First-principles data

Calculations on rutile SnO$_{2}$ (P4$_{2}$/mnm, No. 136) with GGA-PBEsol yield a volume per atom of 12 Å3/atom. In experiments on it, the volume is 11.91 Å³/atom (diffraction).
Calculations on InGaAs$_{2}$ (P3m1, No. 156) (+0.8% biaxial strain in the (0001) plane) with PBE0 yield a calculated E$_{gap}$ of 0.4 eV. Experimentally, Ga0.5In0.5As (alloy) has a band gap of 0.8 eV (polycrystal, 100 K, direct, n = 5e16 to 2.5e18 cm-3, photoconductivity).
Calculations on AuAg$_{2}$In (Fm$\bar{3}$m, No. 225) (at 3 GPa) with SCAN yield an average DOS within approximately ±0.2 eV of the Fermi level of 0.260 states/eV per atom and an average Fermi velocity of 13.70 10⁵ m/s.
Calculations on InAlO$_{3}$ (P6$_{3}$/mmc, No. 194) (+2% biaxial strain in the (10-10) plane) with r²SCAN yield a volume per atom of 11 Å3/atom.
With AM05, we obtain for Nb$_{4}$CN$_{3}$ (Cmmm, No. 65) (+1.12% shear strain between [001] and [010]) an average DOS within approximately ±0.2 eV of the Fermi level of 0.400 states/eV per atom.
Calculations on In$_{2}$GaSb$_{3}$ (Imm2, No. 44) (+2.4% uniaxial strain along [100]) with PET-OMat-S (machine-learned potential) yield a volume per atom of 35 Å3/atom.
Calculations on Ge$_{2}$Ga$_{2}$Se$_{5}$ (P$\bar{3}$m1, No. 164) with rev-vdW-DF2 (remark: doubtful) yield a length of lattice vector c of 15.69 Å.
With PBEsol0, we obtain for MgZn$_{4}$O$_{5}$ (R3m, No. 160) (-0.5% biaxial strain in the (0001) plane) a calculated E$_{gap}$ of 3.3 eV. As measured, Zn0.8Mg0.2O (alloy, wurtzite, P63mc) has an optical gap of 3.75 eV (film, 300 K, nominal composition, Mg fraction 0.1725 by EDX, Tauc plot of absorption).
Calculations on HfSnS4 (P-3m1) (+0.8% uniaxial strain along [11-20]) with PET-OMAD-S+D3(BJ) (machine-learned potential) yield a volume per atom of 21 Å3/atom.
With GGA-PBEsol, we obtain for calcite-type InBO$_{3}$ (R$\bar{3}$c, No. 167) (-0.5% biaxial strain in the (0001) plane) a calculated E$_{gap}$ of 2.9 eV. As measured, unstrained InBO3 (calcite type, R-3c) has a band gap of 5.3 eV (powder).
With GGA-PBE, we obtain for Mg3ZnO4 (Cmmm) a heat of formation of -2.4 eV per atom.
Calculations on Te$_{4}$Se$_{5}$ (P1, No. 1) (+0.75% biaxial strain in the (100) plane) with GGA-PBEsol yield a longest center-to-vertex distance in the Te coordination polyhedron of 3.274 Å and a relative change in the (100) interplanar spacing of -0.736 %.